DFT results

W2MoSi6 (space group C222), at 5 GPa | DFT-PBEsol | average volume per atom 13.0 Å3/atom
NaBrF2 (space group R-3m, no. 166) | DFT-PBEsol | average volume per atom 18.4 Å3/atom
InBPAs (space group Pmm2, no. 25) | PET-OMAD-S (machine-learned potential) | average volume per atom 18.6 Å3/atom
Cs2Te (space group Fdd2) | PET-OMAD-S+D3(BJ) (machine-learned potential) | average volume per atom 49.0 Å3/atom
YVCu2Si4 (space group P4mm, no. 99) | optB88-vdW | average volume per atom 15.6 Å3/atom
TaNb3C4 (space group P-6m2) | DFT-PBE | average volume per atom 13.2 Å3/atom
Na3Y3Se5S (space group Cm, no. 8), pressure: 1 GPa | DFT-PBEsol | average volume per atom 23.9 Å3/atom
TaNbTiN3 (space group P-6, no. 174) | DFT-PBEsol | average volume per atom 10.9 Å3/atom
Ge2Sc2Te5 (space group P-3m1, no. 164) | rev-vdW-DF2 | average volume per atom 29.2 Å3/atom
rock-salt NbC (space group Fm-3m, no. 225) | DFT-PBE | average volume per atom 11.3 Å3/atom; vs experimental value: volume = 11.16 Å³/atom (diffraction)
MgCdSnGeO6 (space group R3), +3% biaxial strain in the (0001) plane | DFT-PBEsol | average volume per atom 11.3 Å3/atom
Hf3GeO8 (space group Cmmm, no. 65) | DFT-PBEsol | average volume per atom 10.2 Å3/atom
AlBN2 (space group P3m1) | DFT-PBEsol | average volume per atom 8.2 Å3/atom
ZrTa (space group P-3m1, no. 164) | DFT-PBEsol | average volume per atom 19.9 Å3/atom
SnSi4Ge5 (space group I-4m2, no. 119), uniaxial strain ∥ [110]: +0.5% | GFN1-xTB (tight binding) | average volume per atom 24.0 Å3/atom
SnGe3O4 (space group Pm, no. 6) | rev-vdW-DF2 | average volume per atom 16.7 Å3/atom